Computed values

formula; space group; system; theory; remark; result; observed
WRuCu₂Al₆; C2; nickel substituting for copper (14-fold site), substituted fraction x = 1/6; BEEF-vdW; doubtful: it includes the strain energy of another functional's geometry; substitution energy -0.83 eV; -
Mo2CoNiSi2; R3m; (11-20) surface, 5.8 Å film; PET-OMat-S (machine-learned potential); -; surface energy 1.78 J/m2; -
WFePt2; I4/mmm; (100) surface, 3.8 Å film; vdW-DF-C09; -; "density of states within about 0.2 eV of the Fermi level 0.884 states/eV per atom; spin polarisation near the Fermi level -14.37 %; largest spin moment on one atom 2.671 μB"; -
BaCaAu₁₀; Pmmm; neutral gold vacancy defect (site 1 of 5), calculated in a cell of 24 atoms; r2SCAN; -; density of states within about 0.4 eV of the Fermi level 0.327 states/eV per atom; -
HgBi₂; P3̄m1; (101̄0) face, d_slab = 7.8 Å; HSE06; -; work function 4.22 eV; -
pyrite-type GeN₂; Pa3̄; chlorine substituting for nitrogen, dopant: Cl, 12.5%; r2SCAN; -; "theoretical widest gap near the Fermi level 1.409 eV; theoretical gap between filled and empty levels 1.409 eV"; -
BaSr2Bi2; P-3m1; -; RPA@r2SCAN; doubtful: it includes the strain energy of another functional's geometry; formation energy -1.09 eV/atom; -
WAs2; C2/m; Sn substituting for W, 16.7% Sn; HSE06; -; density of states within about 0.4 eV of the Fermi level 0.341 states/eV per atom; -
Sc₂SbS; R3m; neutral scandium vacancy defect (site 2 of 2), calculated in a cell of 28 atoms; HSE06; -; density of states within about 0.4 eV of the Fermi level 0.434 states/eV per atom; -
Ca₄Zn₃Cu₃Al₂; Pm; -; r2SCAN; -; "mean distance from Zn to its 12 nearest neighbours 2.957 Å; mean distance from Cu to its 12 nearest neighbours 2.949 Å"; -
PuMn2Si2; I4/mmm; (100) surface, 3.8 Å film; PBEsol+SOC; doubtful; magnetic moment 0.20 μB/atom; -
Ge2SnTe4; C2/m; (110) surface, 3.9 Å film; MS1; doubtful: it includes the strain energy of another functional's geometry; surface energy 0.22 J/m2; -
Mg₂Au₃Bi; P4/mmm; -; SevenNet-0 (machine-learned potential); -; volume 20.4 Å³/atom; -
Ga₂Te₄Se; C2/m; -; r2SCAN+D3(BJ); -; "hole mass (harmonic mean over directions) 0.316 m_e; shear modulus (Hill average) 14.07 GPa; Young's modulus (Hill average) 34.44 GPa; Poisson's ratio (Hill average) 0.224"; -
HgZn₄S₂Te₃; R3m; (112̄0) face, d_slab = 8.3 Å; LDA; -; theoretical smallest direct gap 1.571 eV; -
AgCu9; P4/m; (101) surface, 12.2 Å film; SOGGA; -; theoretical band gap 0.00 eV; -
Heusler Ni₂CuSb; -; (1 1 0) face, d_slab = 6.3 Å; HSE06; doubtful: it includes the strain energy of another functional's geometry; surface energy 1.20 J/m2; -
Hf₃Zr₂SSe₉; P3m1; -; r2SCAN+D3(BJ); -; "lattice constant a 3.757 Å; lattice constant c 30.78 Å"; -
BiSF; Pnma; -; HISS+SOC; -; theoretical band gap 2.37 eV; -
Ba₃Zn₄Ga₂; C2/m; cadmium substituting for zinc (next to 2 Ga and 1 Zn), substituted fraction x = 1/12; PET-MAD-S 1.6 (machine-learned potential); -; substitution energy -0.08 eV; -
MgLaYAg; P4mm; -; BEEF-vdW; -; density of states within about 0.4 eV of the Fermi level 1.045 states/eV per atom; -
Sc₅RuAu₄; P4/mmm; lutetium substituting for scandium (site 1 of 3), dopant: Lu, 20%; HSE12; -; density of states within about 0.4 eV of the Fermi level 0.406 states/eV per atom; -
Ra2FeTaO6; Fm-3m; neutral Ra vacancy, 40-atom cell; PBEsol+U; not the ground state; "net spin moment of the cell 18.02 μB; largest spin moment on one atom 4.097 μB"; -
BaMgZn₂Ga₂; P3̄m1; (112̄0) face, d_slab = 4.4 Å; r2SCAN; -; surface energy 0.74 J/m2; -
InGaZnO4; R3m; -; mBEEF; -; "theoretical widest gap near the Fermi level 1.913 eV; theoretical gap between filled and empty levels 1.913 eV"; InGaZnO4 (R-3m): band gap = 3.5 eV (single crystal)
zirconium monotelluride; P4/nmm; -; r2SCAN+rVV10; -; volume 25.3 Å³/atom; ZrTe (P-6m2): volume = 23.63 Å³/atom (diffraction)
Sc₃In₂AlN₆; P2/m; carbon substituting for nitrogen (next to 4 In and 2 Sc), dopant: C, 8.33%; optPBE-vdW; doubtful; "net spin moment of the cell 0.460 μB; largest spin moment on one atom 0.124 μB"; -
YPt₉Ga₂; P4/mmm; neutral platinum vacancy defect (site 4 of 4), calculated in a cell of 24 atoms; r2SCAN; -; "mean outward shift of the defect site's first shell of neighbours -0.070 Å; largest shift of a host atom 0.325 Å"; -
Ge2SSe3; Cm; -; SevenNet-l3i5+D3(BJ) (machine-learned potential); doubtful: it relaxed to a cell whose proportions differ from the given one's by over 8%; bulk modulus 15 GPa; -
Fe₆Co; I4/mmm; (1 1 0) face, d_slab = 7.9 Å; PBEsol; -; magnetic moment 2.40 μB/atom; -
CaMg₂AsSb; P3m1; (112̄0) face, d_slab = 9.0 Å; HSE06; -; theoretical smallest direct gap 1.742 eV; -
Ti₂Pt₉Ge; P4/mmm; gold substituting for platinum (site 1 of 4), substituted fraction x = 1/18; MS-PBEl; doubtful: it includes the strain energy of another functional's geometry; substitution energy 0.87 eV; -